DFT results

With PBEsol, we obtain for PdNiSi4 in R-3m a volumetric mass density of 5.304 g cm⁻³, a mean NN distance of 2.369 Å, a cell parameter a of 3.928 Å, a lattice parameter c of 39.00 Å and a Pd-site bond length averaged over the 8 nearest neighbours of 2.467 Å.
Calculations on YAlPAs in Pmm2, No. 25 with PBEsol yield a volumetric mass density of 3.505 g cm⁻³, a mean NN distance of 2.501 Å, a cell parameter a of 4.075 Å, a b lattice parameter of 4.155 Å, a lattice parameter c of 6.206 Å and an Y-site bond length averaged over the 4 nearest neighbours of 2.715 Å.
Calculations on YScBi2O6 in R3, No. 146 with PBEsol yield a volumetric mass density of 7.378 g cm⁻³, a mean NN distance of 2.182 Å, a cell parameter a of 5.804 Å, a lattice parameter c of 14.99 Å and a Bi-site bond length averaged over the 6 nearest neighbours of 2.385 Å.
With r2SCAN+rVV10, we obtain for SnMoSe4 in P2/m, No. 10 a volumetric mass density of 6.177 g cm⁻³, a mean NN distance of 2.572 Å, a cell parameter a of 5.850 Å, a b lattice parameter of 3.594 Å, a lattice parameter c of 6.789 Å and a conventional unit-cell parameter β of 92.09 °.
Calculations on rock salt lithium chloride (uniaxial [111] strain of -1%) with r²SCAN yield a volumetric mass density of 2.113 g cm⁻³ and an avg. transverse strain ε_T of 0.208 %. Measurements on unstrained LiCl (rock salt, Fm-3m) find a density of 2.068 g/cm³ (295 K, X-ray density).
Calculations on BaFe2SnO6 in R32, No. 155 with PBEsol yield a volumetric mass density of 6.823 g cm⁻³, a mean NN distance of 2.030 Å, a cell parameter a of 5.416 Å, a lattice parameter c of 13.33 Å and a Fe-site bond length averaged over the 6 nearest neighbours of 1.950 Å.
Calculations on CuTlO2 in P63/mmc with PBEsol yield a volumetric mass density of 8.143 g cm⁻³, a mean NN distance of 1.925 Å, a cell parameter a of 3.480 Å, a lattice parameter c of 11.66 Å and a Tl-site bond length averaged over the 6 nearest neighbours of 2.298 Å.
Calculations on Sr2NiOsO6 in P4/mmm, No. 123 with PBE yield a volumetric mass density of 7.004 g cm⁻³, a mean NN distance of 2.121 Å, a cell parameter a of 5.585 Å, a lattice parameter c of 3.953 Å and a Ni-site bond length averaged over the 6 nearest neighbours of 2.000 Å.
Calculations on BN in P-6m2 with r2SCAN+rVV10 yield a volumetric mass density of 2.357 g cm⁻³, a mean NN distance of 1.445 Å, a cell parameter a of 2.502 Å, a lattice parameter c of 6.450 Å and a smallest separation between any boron atom and another atom of 1.445 Å. When BN (P-6m2) is measured, a = 2.504, c = 6.674 Å (α-BN, graphite type). When BN (zincblende, F-43m) is measured, the density is 3.49 g/cm³ (ceramic, sintered compact).
Calculations on Ga2PN in Ima2, No. 46 (C2 ordering) with PBEsol yield a volumetric mass density of 4.944 g cm⁻³, a mean NN distance of 2.072 Å, a cell parameter a of 7.010 Å, a b lattice parameter of 7.066 Å and a lattice parameter c of 10.01 Å.
Calculations on MoSeTe in P-6m2 with PBE+D3(BJ) yield a volumetric mass density of 7.674 g cm⁻³, a mean NN distance of 2.625 Å, a cell parameter a of 3.383 Å, a lattice parameter c of 13.21 Å and a Mo-site bond length averaged over the 6 nearest neighbours of 2.625 Å.
Calculations on InAlSb2 in Pmc2_1, No. 26 with PBEsol yield a volumetric mass density of 5.062 g cm⁻³, a mean NN distance of 2.698 Å, a cell parameter a of 4.461 Å, a b lattice parameter of 7.713 Å, a lattice parameter c of 7.348 Å and a Sb-site bond length averaged over the 4 nearest neighbours of 2.740 Å.
Calculations on WSSe in P3m1, No. 156 with PBE+D3(BJ) yield a volumetric mass density of 8.783 g cm⁻³, a mean NN distance of 2.462 Å, a cell parameter a of 3.215 Å and a lattice parameter c of 24.91 Å.
Calculations on LiBiO3 (lithium bismuthate) in R-3c, No. 167 with PBE yield a volumetric mass density of 7.052 g cm⁻³, a mean NN distance of 1.969 Å, a cell parameter a of 5.456 Å, a lattice parameter c of 14.46 Å and a Bi-site bond length averaged over the 6 nearest neighbours of 2.139 Å.
Calculations on Al2BP3 in P3m1, No. 156 with r²SCAN yield a volumetric mass density of 2.483 g cm⁻³, a mean NN distance of 2.172 Å, a cell parameter a of 3.653 Å, a lattice parameter c of 9.124 Å and an Al-site bond length averaged over the 4 nearest neighbours of 2.312 Å.
Calculations on K2BiSbTe4 in C2/m with PBEsol yield a volumetric mass density of 5.402 g cm⁻³, a mean NN distance of 3.185 Å, a cell parameter a of 16.57 Å, a b lattice parameter of 4.469 Å, a lattice parameter c of 7.725 Å and a conventional unit-cell parameter β of 98.86 °.
Calculations on YGe2SbTe5 in P3m1, No. 156 (P3m1-type order, 10% pairs of dissimilar atoms) with rVV10 yield a volumetric mass density of 5.717 g cm⁻³, a mean NN distance of 2.982 Å, a cell parameter a of 4.332 Å and a lattice parameter c of 35.53 Å.
With PBEsol, we obtain for YO (yttrium monoxide) in F-43m, No. 216 ((110) biaxial strain, ε = +1%) a volumetric mass density of 4.863 g cm⁻³, a mean NN distance of 2.263 Å, a minimum distance from O to its nearest neighbors of 2.263 Å, a maximum first-shell bond length around oxygen of 2.269 Å and an ε_⊥ (normal to the (110) plane) of -0.806 %.
Calculations on HfWO5 in I4mm with PBE yield a volumetric mass density of 5.324 g cm⁻³, a mean NN distance of 1.881 Å, a cell parameter a of 5.334 Å, a lattice parameter c of 9.700 Å and a Hf-site bond length averaged over the 5 nearest neighbours of 2.025 Å.
Calculations on HgZn3Se4 in P3m1, No. 156 with r²SCAN yield a volumetric mass density of 6.075 g cm⁻³, a mean NN distance of 2.478 Å, a cell parameter a of 4.076 Å, a lattice parameter c of 13.54 Å and a Se-site bond length averaged over the 4 nearest neighbours of 2.514 Å.
Calculations on Nb2TiVS8 in C2/m, No. 12 with PBEsol yield a volumetric mass density of 4.179 g cm⁻³, a mean NN distance of 2.359 Å, a cell parameter a of 10.78 Å, a b lattice parameter of 6.538 Å, a lattice parameter c of 6.101 Å and a conventional unit-cell parameter β of 90.59 °.
Calculations on Y2O3 (yttrium(III) oxide) in R3m, No. 160 (2 GPa) with PBEsol yield a volumetric mass density of 5.110 g cm⁻³, a mean NN distance of 2.186 Å and a smallest separation between any yttrium atom and another atom of 2.138 Å. When Y2O3 (cubic, Ia-3) at ambient pressure is measured, the density is 5.03 g/cm³ (X-ray density).
Calculations on Zr3NiSi4 in Pm, No. 6 with PBEsol yield a volumetric mass density of 5.682 g cm⁻³, a mean NN distance of 2.489 Å, a cell parameter a of 5.126 Å, a b lattice parameter of 3.792 Å, a lattice parameter c of 6.797 Å and a conventional unit-cell parameter β of 100.3 °.
Calculations on LaBi2O4Cl in P4/mmm, No. 123 with PBEsol yield a volumetric mass density of 7.819 g cm⁻³, a mean NN distance of 2.414 Å, a cell parameter a of 3.934 Å, a lattice parameter c of 9.006 Å and a La-site bond length averaged over the 8 nearest neighbours of 2.476 Å. In experiments on LaBi2O4Cl (P4/mmm), a = 3.955, c = 9.127 Å (X-ray and neutron powder diffraction).